DFT results

According to vdW-DF-cx, A15 V3Ge (space group Pm-3n) has an elastic stiffness constant C33 of 253 GPa, an elastic stiffness constant C44 of 53.5 GPa and an elastic stiffness constant C66 of 53.5 GPa. In the lab, it shows a C44 of 69.8 GPa (at room temperature, by ultrasonic pulses, on a single crystal).
According to r2SCAN+D3, alpha-chromium(III) oxide has an elastic stiffness constant C33 of 362 GPa, an elastic stiffness constant C44 of 159 GPa and an elastic stiffness constant C66 of 107 GPa. As measured, it has a C33 of 362 GPa (eskolaite, 298 K) and a C44 of 159 GPa (eskolaite, 298 K).
At the vdW-DF3-opt2 level, fluorite-type strontium chloride shows an elastic stiffness constant C33 of 74.8 GPa, an elastic stiffness constant C44 of 9.8 GPa and an elastic stiffness constant C66 of 9.8 GPa. Experiment gives SrCl2 (Fm-3m) a C44 of 9.72 GPa.
According to PBE+D3, zincblende cadmium selenide has an elastic stiffness constant C33 of 60.2 GPa, an elastic stiffness constant C44 of 20.7 GPa and an elastic stiffness constant C66 of 20.7 GPa.